Calculated properties

Calculations on TaNbC (P3m1) with DFT (PBEsol) (remark: without LO-TO splitting) yield a highest zone-center phonon frequency of 650 cm⁻¹.
Calculations on MoV2 (Fd-3m) with r2SCAN meta-GGA (remark: without LO-TO splitting) yield a highest zone-center phonon frequency of 444 cm⁻¹.
With PET-OMat-S (machine-learned potential), we obtain for TaNb2C3 (P-3m1) (remark: without LO-TO splitting) a highest zone-center phonon frequency of 620 cm⁻¹.
With DFT (PBEsol), we obtain for Al2AsSb (P-4m2) (+2.4% uniaxial strain along [001]) (remark: without LO-TO splitting) a highest zone-center phonon frequency of 356 cm⁻¹.
With DFT (PBEsol), we obtain for ScGaN2 (R-3m) (on the lattice of ScInN2) (remark: without LO-TO splitting) a highest zone-center phonon frequency of 529 cm⁻¹.
Calculations on TlBiTe2 (R-3m) with DFT (PBEsol) (remark: without LO-TO splitting) yield a highest zone-center phonon frequency of 108 cm⁻¹.
With r2SCAN meta-GGA, we obtain for RuRh (P-3m1) (remark: without LO-TO splitting) a highest zone-center phonon frequency of 270 cm⁻¹.
With SevenNet-l3i5 (machine-learned potential), we obtain for TiWMoAl (F-43m) (remark: without LO-TO splitting) a highest zone-center phonon frequency of 315 cm⁻¹.
With DFT (PBEsol), we obtain for AlB2-type TaB2 (P6/mmm) (remark: doubtful; without LO-TO splitting) a highest zone-center phonon frequency of 824 cm⁻¹.
Calculations on CaGeO3 (R-3c) with DFT (PBEsol) (remark: without LO-TO splitting) yield a highest zone-center phonon frequency of 795 cm⁻¹.
With DFT (PBEsol), we obtain for Heusler ZrCu2Al (Fm-3m) (remark: without LO-TO splitting) a highest zone-center phonon frequency of 264 cm⁻¹.
With PET-OMat-S (machine-learned potential), we obtain for ordered Ga0.5Al0.5Sb (P-4m2) (remark: without LO-TO splitting) a highest zone-center phonon frequency of 318 cm⁻¹.
Calculations on BaMg2P2 (P-3m1) with PET-OMAD-S (machine-learned potential) (remark: without LO-TO splitting) yield a highest zone-center phonon frequency of 292 cm⁻¹.
Calculations on pyrite-type RuSe2 (at 1.5 GPa) with DFT (PBEsol) (remark: without LO-TO splitting) yield a highest zone-center phonon frequency of 288 cm⁻¹.
With DFT (PBEsol), we obtain for NbVRuC (P-6m2) (remark: without LO-TO splitting) a highest zone-center phonon frequency of 674 cm⁻¹.
With PET-OMAD-S (machine-learned potential), we obtain for PtS (P42/mmc) (at 2.5 GPa) (remark: without LO-TO splitting) a highest zone-center phonon frequency of 473 cm⁻¹.
Calculations on AlB2-type NbB2 (P6/mmm) with CHGNet 0.3.0 (machine-learned potential) (remark: without LO-TO splitting) yield a highest zone-center phonon frequency of 497 cm⁻¹.
Calculations on LiZnP (F-43m) with DFT (PBEsol) (remark: without LO-TO splitting) yield a highest zone-center phonon frequency of 379 cm⁻¹. Experimentally, it has a highest zone-centre phonon of 363 cm⁻¹ (Raman scattering).
With MACE-MPA-0 (machine-learned potential), we obtain for HfZr2N3 (I4/mmm) (remark: without LO-TO splitting) a highest zone-center phonon frequency of 453 cm⁻¹.
With DFT (PBEsol), we obtain for NbAs (P6_3/mmc) (remark: without LO-TO splitting) a highest zone-center phonon frequency of 257 cm⁻¹. When NbAs (I41md) is measured, the highest zone-centre phonon is 268 cm⁻¹ (at room temperature, by Raman spectroscopy, on a single crystal).
With DFT (PBE), we obtain for CoTi2 (Fm-3m) (remark: without LO-TO splitting) a highest zone-center phonon frequency of 265 cm⁻¹.
Calculations on WMoN (R3m) with PET-OMat-S (machine-learned potential) (remark: without LO-TO splitting) yield a highest zone-center phonon frequency of 578 cm⁻¹.
Calculations on NbRuNiSi2 (I-4m2) with PET-OMAD-S (machine-learned potential) (remark: without LO-TO splitting) yield a highest zone-center phonon frequency of 553 cm⁻¹.
With DFT (PBEsol), we obtain for Ni2Si (I4/mmm) (remark: without LO-TO splitting) a highest zone-center phonon frequency of 416 cm⁻¹.